DFT results

We ran DFT (PBEsol) on O substituting for F (next to 1 V) in Cs2VF4 (space group I4/mmm) (1 in 20) (remark: not the ground state) and found that its calculated widest band gap in the vicinity of the Fermi level is 0.403 eV and its calculated highest occupied to lowest unoccupied eigenvalue gap is 0.000 eV. We ran DFT (PBEsol) on a neutral vacant sulfur site (VS) in PtS₂ (platinum(IV) sulfide) (space group Fd3̄m, no. 227) (24 atoms/cell) and found that its calculated widest band gap in the vicinity of the Fermi level is 0.604 eV and its calculated highest occupied to lowest unoccupied eigenvalue gap is 0.604 eV. When undoped PtS2 (P-3m1) is measured, the band gap is 0.7 eV (powder, quoted from Hulliger). When a neutral vacant phosphorus site (VP) in B₃N₂P (space group C222, no. 21) (72 atoms/cell) is calculated with N12-SX, the calculated widest band gap in the vicinity of the Fermi level is 1.384 eV, the calculated highest occupied to lowest unoccupied eigenvalue gap is 1.080 eV, the net spin magnetization integrated over the cell is 1 μB and the maximum local spin moment is 0.154 μB. When ScHfTaO₆ (space group P4₂nm, no. 102) is calculated with optB88-vdW, the calculated widest band gap in the vicinity of the Fermi level is 3.370 eV and the calculated highest occupied to lowest unoccupied eigenvalue gap is 3.370 eV. When a sodium-on-potassium substitution (NaK) in Rb₃KAg₂Sb₂ (space group Pm, no. 6) (site fraction 1/4) is calculated with B3PW91, the calculated widest band gap in the vicinity of the Fermi level is 2.149 eV and the calculated highest occupied to lowest unoccupied eigenvalue gap is 2.149 eV. We ran SCAN0 on an indium-on-iron substitution (InFe) in LiLa₂FeO₆ (space group R3̄, no. 148) (site fraction 1/4) (remark: not the ground state; doubtful) and found that its calculated widest band gap in the vicinity of the Fermi level is 1.542 eV. We ran LAK on CaGeO₃ (calcium metagermanate) (space group C2/c, no. 15) and found that its calculated widest band gap in the vicinity of the Fermi level is 3.955 eV and its calculated highest occupied to lowest unoccupied eigenvalue gap is 3.955 eV. We ran HSE06 hybrid DFT on a silver-on-magnesium substitution (AgMg) in Mg₂C₃ (magnesium sesquicarbide) (space group C2/m, no. 12) (site fraction 1/24) (remark: doubtful: a hybrid seldom loses a moment, so this one has probably kept a false state from its start) and found that its calculated widest band gap in the vicinity of the Fermi level is 1.761 eV, its calculated highest occupied to lowest unoccupied eigenvalue gap is 0.000 eV, its net spin magnetization integrated over the cell is 0.000 μB and its maximum local spin moment is 0.000 μB. We ran HSEsol on a neutral vacant cobalt site (VCo) in FrCoBr₃ (space group P6₃/mmc, no. 194) (30 atoms/cell) (remark: doubtful) and found that its calculated widest band gap in the vicinity of the Fermi level is 0.680 eV. We ran HSE06 hybrid DFT on a neutral sulfur-on-tellurium antisite defect (STe) (site 3 of 4) in Cd₆HgS₃Te₄ (space group R3m, no. 160) (42 atoms/cell) and found that its calculated widest band gap in the vicinity of the Fermi level is 0.489 eV and its calculated highest occupied to lowest unoccupied eigenvalue gap is 0.489 eV. We ran N12-SX on a neutral cadmium-on-zinc antisite defect (CdZn) (site 3 of 5) in MgCdZn₅O₇ (space group R3m, no. 160) (42 atoms/cell) and found that its calculated widest band gap in the vicinity of the Fermi level is 2.084 eV and its calculated highest occupied to lowest unoccupied eigenvalue gap is 2.084 eV. We ran PBE0 on ScInTe3 (space group Cc) and found that its calculated widest band gap in the vicinity of the Fermi level is 1.790 eV and its calculated highest occupied to lowest unoccupied eigenvalue gap is 1.790 eV. We ran r²SCAN0 on a palladium-on-zinc substitution (PdZn) in ZnWO₄ (zinc tungstate) (space group P2/c, no. 13) (site fraction 1/4) and found that its calculated widest band gap in the vicinity of the Fermi level is 3.841 eV, its calculated highest occupied to lowest unoccupied eigenvalue gap is 3.841 eV, its net spin magnetization integrated over the cell is 2 μB and its maximum local spin moment is 1.476 μB. We ran MS-PBEl on a fluorine-on-oxygen substitution (FO) in a sheet of Pb₂CdO₂I₂ (site fraction 1/10) and found that its calculated widest band gap in the vicinity of the Fermi level is 2.742 eV and its calculated highest occupied to lowest unoccupied eigenvalue gap is 0.000 eV. When a lanthanum-on-calcium substitution (LaCa) in CaMg₂Ti₂O₇ (space group Imm2, no. 44) (site fraction 1/4) is calculated with DD-r²SCANH (remark: doubtful: a hybrid seldom loses a moment, so this one has probably kept a false state from its start), the calculated widest band gap in the vicinity of the Fermi level is 4.141 eV, the calculated highest occupied to lowest unoccupied eigenvalue gap is 0.000 eV, the net spin magnetization integrated over the cell is 0.000 μB and the maximum local spin moment is 0.000 μB. We ran r2SCAN meta-GGA on a rhodium-on-aluminum substitution (RhAl) (4-fold site) in rhombohedral aluminium carbide (site fraction 1/28) and found that its calculated widest band gap in the vicinity of the Fermi level is 0.872 eV and its calculated highest occupied to lowest unoccupied eigenvalue gap is 0.872 eV. As measured, undoped Al4C3 (R-3m) has a band gap of 3.0 eV (approximate value). When B substituting for Ga in In3Ga2AlSb6 (space group P-4m2) (1 in 4) is calculated with HSE06 hybrid DFT, the calculated widest band gap in the vicinity of the Fermi level is 0.467 eV and the calculated highest occupied to lowest unoccupied eigenvalue gap is 0.467 eV. When Ga7N3As4 (space group R3) is calculated with B3LYP, the calculated widest band gap in the vicinity of the Fermi level is 1.575 eV and the calculated highest occupied to lowest unoccupied eigenvalue gap is 1.575 eV. We ran DFT (PBEsol) on a neutral vacant francium site (VFr) in FrRb₂Ag₃Sb₂ (space group R3̄m, no. 166) (32 atoms/cell) and found that its calculated widest band gap in the vicinity of the Fermi level is 1.243 eV and its calculated highest occupied to lowest unoccupied eigenvalue gap is 0.000 eV. When cubic Na3PSe4 (space group I-43m) is calculated with r²SCAN+D3(BJ), the calculated widest band gap in the vicinity of the Fermi level is 1.448 eV and the calculated highest occupied to lowest unoccupied eigenvalue gap is 1.448 eV. When a zirconium-on-nickel substitution (ZrNi) in wolframite-type nickel molybdate (site fraction 1/4) is calculated with HSE06 hybrid DFT (remark: not the ground state; doubtful), the calculated widest band gap in the vicinity of the Fermi level is 1.647 eV, the net spin magnetization integrated over the cell is 4 μB and the maximum local spin moment is 1.700 μB. In the lab, undoped NiMoO4 (P2/c) shows a band gap of 1.7 eV (polycrystal, 295 K, optical reflectance edge). When a phosphorus-on-nitrogen substitution (PN) (site 7 of 8) in Sc₅In₂GaN₈ (space group Cm, no. 8) (site fraction 1/32) is calculated with HSE06 hybrid DFT (remark: doubtful: the cell isn't fully relaxed), the calculated widest band gap in the vicinity of the Fermi level is 2.105 eV and the calculated highest occupied to lowest unoccupied eigenvalue gap is 2.105 eV. When a copper-on-zinc substitution (CuZn) (site 1 of 7) in MgZn₇O₈ (space group R3m, no. 160) (site fraction 1/21) is calculated with HSE06 hybrid DFT, the calculated widest band gap in the vicinity of the Fermi level is 2.303 eV, the calculated highest occupied to lowest unoccupied eigenvalue gap is 2.303 eV, the net spin magnetization integrated over the cell is 1 μB and the maximum local spin moment is 0.771 μB. When a neutral vacant sulfur site (VS) (site 1 of 5) in Hf₃ZrS₅Te₃ (space group Pm, no. 6) (24 atoms/cell) is calculated with r²SCANh, the calculated widest band gap in the vicinity of the Fermi level is 0.225 eV and the calculated highest occupied to lowest unoccupied eigenvalue gap is 0.225 eV.